## CuHf3N4 [Pm-3m]
HSE06 hybrid DFT results
remark: without LO-TO splitting
highest phonon wavenumber at q = 0 (without LO–TO splitting): 566 1/cm

## CaZr2SO8 [No. 65]
MACE-MPA-0 (machine-learned potential) results
compression modulus: 160 GPa

## CuIn2AsSe2 [No. 119]
r2SCAN meta-GGA results
crystallographic density D_x: 5.622 g cm⁻³
average nearest-neighbor distance: 2.530 Å
a-axis lattice constant: 4.212 Å
cell length c: 17.52 Å
⟨d_NN⟩ (Se site, 4-fold coordination): 2.539 Å

## Mn2SnS4 (manganese tin sulfide) [No. 65]
r2SCAN meta-GGA results
a-axis lattice constant: 7.361 Å
cell length b: 10.44 Å
cell length c: 3.665 Å
crystallographic density D_x: 4.209 g cm⁻³
average nearest-neighbor distance: 2.566 Å
observed: a = 7.407, b = 10.475, c = 3.667 Å (single crystal, single-crystal and powder X-ray diffraction, on the paper's own axes); Mn2SnS4 (tetragonal): density 4.15 g/cm³ (calculated from X-ray cell)

## V-Nb compound VNb2 [No. 164]
AM05 results
remark: doubtful
average Fermi velocity: 2.931 10⁵ m/s

## CaGa2As2 [R-3m]
WC results
mean atomic volume: 23.0 Å^3/atom

## ScPtF6 [P-1]
optB88-vdW results
density of states within about 0.2 eV of the Fermi energy: 0.525 states/eV per atom

## Ca2MgTeO6 [No. 12]
DFT (PBEsol) results
compression modulus: 134 GPa

## ScAlO3 (scandium aluminum oxide) [No. 11]
HSE06+BSE results
lowest direct exciton binding energy: 1.527 eV
E_opt (first bright exciton): 5.538 eV
refractive index at 589 nm including excitonic effects: 1.873

## Ti-Zr compound Ti3Zr [No. 187]
r2SCAN-L results
density of states within about 0.2 eV of the Fermi energy: 1.027 states/eV per atom
average Fermi velocity: 2.378 10⁵ m/s

## Ta3Se (tantalum selenide) [No. 223]
HSE06 hybrid DFT results
calculated band gap E_g: 0.00 eV

## HgZn3S2Te2 [No. 160]
PET-OMat-S (machine-learned potential) results
lowest zone-center optical phonon frequency (negative if imaginary): 20.84 1/cm

## Mg-Ir-Cu compound Mg4IrCu [No. 97], pressurized to 2.5 GPa
HSE06 hybrid DFT results
calculated band gap E_g: 0.00 eV

## Mo3AlGa2Sb3 [Fmm2], -0.8% biaxial strain in the (100) plane
r2SCAN+SOC results
calculated band gap E_g: 0.00 eV

## TaNb3Se2 (tantalum niobium selenide) [No. 99], biaxially strained by +1.5% in the (001) plane
rVV10 results
lowest zone-center optical phonon frequency (negative if imaginary): 51.87 1/cm

## MgPbP2 (magnesium lead phosphide) [No. 122]
r2SCAN meta-GGA results
ΔE_f: -0.22 eV per atom

## AlGa3N2P2 [No. 156]
MACE-MPA-0 (machine-learned potential) results
ΔE_f: -0.29 eV per atom

## BiSbS3 [No. 31]
PET-OMAD-S+D3(BJ) (machine-learned potential) results
mean atomic volume: 22.4 Å^3/atom

## Sc-Ru-Ni-Ga compound ScRuNiGa [No. 216]
r2SCAN meta-GGA results
crystallographic density D_x: 8.083 g cm⁻³
average nearest-neighbor distance: 2.636 Å
a-axis lattice constant: 6.087 Å
⟨d_NN⟩ (Ga site, 8-fold coordination): 2.636 Å

## Pb3Sn3SeS5 [No. 8]
DFT-LDA results
ΔE_f: -0.56 eV per atom

## AgF (silver fluoride) [No. 194], biaxially strained by -1.2% in the (0001) plane
r2SCAN meta-GGA results
strain perpendicular to the (0001) plane: 1.252 %

## MgPb3O4 (magnesium lead oxide) [No. 215]
SCAN results
harmonic mean of the directional hole effective masses: 1.002 m₀

## PtAlSi (platinum aluminum silicide) [No. 216]
HSE06 hybrid DFT results
remark: without LO-TO splitting
highest phonon wavenumber at q = 0 (without LO–TO splitting): 295 1/cm

## AlGeS [No. 166]
DFT-LDA results
mean atomic volume: 21.6 Å^3/atom

## BaCuSi (barium copper silicide) [No. 187]
r2SCAN meta-GGA results
density of states within about 0.2 eV of the Fermi energy: 0.718 states/eV per atom
average Fermi velocity: 3.968 10⁵ m/s
orientationally averaged unscreened plasma frequency: 4.304 eV
basal-plane Drude plasma energy ħω_p: 5.187 eV
ω_p ∥ c: 1.327 eV
ρ × λ (directional average): 17.13 10⁻¹⁶ Ω m²

## Sc2WN4 (scandium tungsten nitride) [No. 70]
DFT (PBEsol) results
remark: doubtful
one-third of the trace of the high-frequency dielectric tensor: 8.283
directionally averaged long-wavelength refractive index: 2.878

## Lu4Ir2AgAuC2 [No. 139]
r2SCAN meta-GGA results
lowest zone-center optical phonon frequency (negative if imaginary): -27.44 1/cm

## InAlB2P4 [No. 6]
DFT (PBEsol) results
remark: without LO-TO splitting
highest phonon wavenumber at q = 0 (without LO–TO splitting): 717 1/cm

## Cd2Zn3S2Se3 [R3m]
r2SCAN50 results
calculated min. direct gap: 4.317 eV

## In2Ga3As3Bi2 [R3m]
r2SCAN+SOC results
calculated band gap E_g: 0.00 eV

## ScHfN2 (scandium hafnium nitride) [No. 166]
PET-MAD-S 1.6 (machine-learned potential) results
mean atomic volume: 11.5 Å^3/atom

## CrSi2 [P4/mmm]
r2SCAN+SOC results
remark: not the ground state
calculated band gap E_g: 0.00 eV
observed: CrSi2 (P6222): band gap 0.3 eV (300 K)